DFT results

## LaScSi (space group I4/mmm)
r2SCAN meta-GGA results
largest local moment: 0.25 Bohr magnetons
volume magnetization μ_0M: 0.15 T
absolute spin polarisation at the Fermi level: 60 %

## cubic FeIn3O6 (space group No. 206)
r²SCAN+U results
largest local moment: 4.06 Bohr magnetons
volume magnetization μ_0M: 0.00 T
ferromagnetic stabilization energy relative to the lowest competing magnetic order: -16 meV per magnetic atom

## β-USi2 (space group No. 191)
r2SCAN meta-GGA results
largest local moment: 2.08 Bohr magnetons
volume magnetization μ_0M: 0.00 T
absolute spin polarisation at the Fermi level: 0.0 %
ferromagnetic stabilization energy relative to the lowest competing magnetic order: -63 meV per magnetic atom

## tetragonal Sc2CoCu (space group No. 123)
r²SCAN+rVV10 results
remark: the magnetic order is undecided
largest local moment: 1.30 Bohr magnetons
volume magnetization μ_0M: 0.00 T
absolute spin polarisation at the Fermi level: 0.0 %
ferromagnetic stabilization energy relative to the lowest competing magnetic order: -3.8 meV per magnetic atom

## rhombohedral NiCoO2 (space group No. 166)
HSE06 hybrid DFT results
largest local moment: 2.60 Bohr magnetons
volume magnetization μ_0M: 0.31 T
ferromagnetic stabilization energy relative to the lowest competing magnetic order: -83 meV per magnetic atom

## cubic LiBa2OsO6 (space group No. 225)
r2SCAN meta-GGA results
largest local moment: 0.44 Bohr magnetons
volume magnetization μ_0M: 0.09 T
absolute spin polarisation at the Fermi level: 93 %
ferromagnetic stabilization energy relative to the lowest competing magnetic order: 12 meV per magnetic atom

## TcBeGa2 (space group I4/mmm)
r2SCAN meta-GGA results
largest local moment: 0.73 Bohr magnetons
volume magnetization μ_0M: 0.00 T
absolute spin polarisation at the Fermi level: 0.0 %
ferromagnetic stabilization energy relative to the lowest competing magnetic order: -8 meV per magnetic atom

## tetragonal NaCrO2 (space group No. 141)
r²SCAN+U+rVV10 results
largest local moment: 2.42 Bohr magnetons
volume magnetization μ_0M: 0.00 T
ferromagnetic stabilization energy relative to the lowest competing magnetic order: -7 meV per magnetic atom

## cubic ScVPt (space group No. 216)
DFT (PBE) results
largest local moment: 2.01 Bohr magnetons
volume magnetization μ_0M: 0.00 T
absolute spin polarisation at the Fermi level: 0.0 %
ferromagnetic stabilization energy relative to the lowest competing magnetic order: -182 meV per magnetic atom

## trigonal Ca3La2Zn4Te3 (space group No. 164)
r2SCAN meta-GGA results
largest local moment: 0.14 Bohr magnetons
volume magnetization μ_0M: 0.05 T
absolute spin polarisation at the Fermi level: 3 %
ferromagnetic stabilization energy relative to the lowest competing magnetic order: 17 meV per magnetic atom

## rhombohedral CoMoN2 (space group No. 160)
r2SCAN meta-GGA results
largest local moment: 2.00 Bohr magnetons
volume magnetization μ_0M: 0.00 T
ferromagnetic stabilization energy relative to the lowest competing magnetic order: -74 meV per magnetic atom

## MnNiAl2 (space group P4/mmm)
r2SCAN meta-GGA results
largest local moment: 3.00 Bohr magnetons
volume magnetization μ_0M: 0.65 T
absolute spin polarisation at the Fermi level: 7 %
ferromagnetic stabilization energy relative to the lowest competing magnetic order: 12 meV per magnetic atom
expt.: Ni0.5Mn0.5Al (alloy, Pm-3m): saturation moment per atom = 0.385 μB (4 K, vibrating sample magnetometry)

## MnGeP2 (space group I-42d)
r²SCAN+rVV10 results
largest local moment: 3.88 Bohr magnetons
volume magnetization μ_0M: 0.00 T
ferromagnetic stabilization energy relative to the lowest competing magnetic order: -212 meV per magnetic atom

## Sr2Y5As4 (space group P-3m1)
r2SCAN meta-GGA results
largest local moment: 0.14 Bohr magnetons
volume magnetization μ_0M: 0.01 T
absolute spin polarisation at the Fermi level: 12 %
ferromagnetic stabilization energy relative to the lowest competing magnetic order: 115 meV per magnetic atom

## hexagonal Y2Co2I (space group No. 194)
r²SCAN+rVV10 results
largest local moment: 1.68 Bohr magnetons
volume magnetization μ_0M: 0.00 T
absolute spin polarisation at the Fermi level: 0.0 %
ferromagnetic stabilization energy relative to the lowest competing magnetic order: -5 meV per magnetic atom

## tetragonal BaHoMn2O6 (space group No. 123)
r2SCAN meta-GGA results
remark: 4f moments left out
largest local moment: 2.92 Bohr magnetons
volume magnetization μ_0M: 0.72 T
absolute spin polarisation at the Fermi level: 100 %
ferromagnetic stabilization energy relative to the lowest competing magnetic order: 13 meV per magnetic atom

## monoclinic TiNbS6 (space group No. 6)
r2SCAN meta-GGA results
remark: the magnetic order is undecided
largest local moment: 0.19 Bohr magnetons
volume magnetization μ_0M: 0.02 T
absolute spin polarisation at the Fermi level: 28 %
ferromagnetic stabilization energy relative to the lowest competing magnetic order: 0.0 meV per magnetic atom

## hexagonal Yb2ReOs3 (space group No. 194)
r2SCAN meta-GGA results
remark: the magnetic order is undecided
largest local moment: 0.15 Bohr magnetons
volume magnetization μ_0M: 0.08 T
absolute spin polarisation at the Fermi level: 10 %
ferromagnetic stabilization energy relative to the lowest competing magnetic order: 1 meV per magnetic atom

## hexagonal FeB (space group No. 187)
r2SCAN meta-GGA results
remark: the magnetic order is undecided
largest local moment: 0.15 Bohr magnetons
volume magnetization μ_0M: 0.00 T
absolute spin polarisation at the Fermi level: 0.0 %
ferromagnetic stabilization energy relative to the lowest competing magnetic order: -0.7 meV per magnetic atom
expt.: FeB (Pnma): ordered moment = 1.1 μB (for Fe, 4 K, magnetisation), saturation moment per atom = 0.56 μB (extrapolated to 0 K)

## LuMn3BeSi (space group P-6m2)
r2SCAN meta-GGA results
largest local moment: 3.20 Bohr magnetons
volume magnetization μ_0M: 0.00 T
absolute spin polarisation at the Fermi level: 0.0 %
ferromagnetic stabilization energy relative to the lowest competing magnetic order: -110.8 meV per magnetic atom

## CaIrO3 (space group Cmcm)
r²SCAN+rVV10 results
remark: the magnetic order is undecided
largest local moment: 0.41 Bohr magnetons
volume magnetization μ_0M: 0.00 T
absolute spin polarisation at the Fermi level: 0.0 %
ferromagnetic stabilization energy relative to the lowest competing magnetic order: -3 meV per magnetic atom
expt.: saturation moment per atom = 0.008 μB (polycrystal, 5 K, SQUID magnetometry)

## orthorhombic K2NiS2 (space group No. 72)
r²SCAN+rVV10 results
largest local moment: 1.31 Bohr magnetons
volume magnetization μ_0M: 0.00 T

## trigonal BaMg2NiH8 (space group No. 164)
r²SCAN+rVV10 results
largest local moment: 0.40 Bohr magnetons
volume magnetization μ_0M: 0.00 T
absolute spin polarisation at the Fermi level: 0.0 %
ferromagnetic stabilization energy relative to the lowest competing magnetic order: -7 meV per magnetic atom

## Ag2MnZrS4 (space group Pm)
r²SCAN+rVV10 results
largest local moment: 4.20 Bohr magnetons
volume magnetization μ_0M: 0.00 T
ferromagnetic stabilization energy relative to the lowest competing magnetic order: -25 meV per magnetic atom

## monoclinic BaTi3O6 (space group No. 12)
r²SCAN+rVV10 results
remark: the magnetic order is undecided
largest local moment: 0.40 Bohr magnetons
volume magnetization μ_0M: 0.00 T
ferromagnetic stabilization energy relative to the lowest competing magnetic order: -1 meV per magnetic atom

## Li2Ni2TiO5 (space group P-1)
r²SCAN+U results
remark: the magnetic order is undecided
largest local moment: 1.67 Bohr magnetons
volume magnetization μ_0M: 0.26 T
ferromagnetic stabilization energy relative to the lowest competing magnetic order: -37 meV per magnetic atom

## cubic UB6 (space group No. 221)
r2SCAN meta-GGA results
largest local moment: 2.50 Bohr magnetons
volume magnetization μ_0M: 0.00 T
absolute spin polarisation at the Fermi level: 0.0 %
ferromagnetic stabilization energy relative to the lowest competing magnetic order: -61 meV per magnetic atom

## tetragonal CoRh2H8 (space group No. 123)
r2SCAN meta-GGA results
largest local moment: 1.04 Bohr magnetons
volume magnetization μ_0M: 0.15 T
absolute spin polarisation at the Fermi level: 4 %
ferromagnetic stabilization energy relative to the lowest competing magnetic order: 36.3 meV per magnetic atom

## orthorhombic SrPtRh2O6 (space group No. 65)
r2SCAN meta-GGA results
largest local moment: 0.34 Bohr magnetons
volume magnetization μ_0M: 0.14 T
absolute spin polarisation at the Fermi level: 1 %
ferromagnetic stabilization energy relative to the lowest competing magnetic order: 13 meV per magnetic atom

## FeNiPt2 (space group P4/mmm)
r2SCAN meta-GGA results
largest local moment: 3.48 Bohr magnetons
volume magnetization μ_0M: 1.11 T
absolute spin polarisation at the Fermi level: 52 %

## VBe12 (space group I4/mmm)
r2SCAN meta-GGA results
largest local moment: 0.81 Bohr magnetons
volume magnetization μ_0M: 0.00 T
absolute spin polarisation at the Fermi level: 0.0 %
ferromagnetic stabilization energy relative to the lowest competing magnetic order: -18 meV per magnetic atom

## τ-MnAl
r2SCAN meta-GGA results
largest local moment: 3.16 Bohr magnetons
volume magnetization μ_0M: 0.00 T
absolute spin polarisation at the Fermi level: 0.0 %
ferromagnetic stabilization energy relative to the lowest competing magnetic order: -48 meV per magnetic atom
expt.: MnAl (phase not stated): saturation magnetisation = 0.704 T; MnAl (τ, P4/mmm): ordered moment = 1.94 μB (for Mn)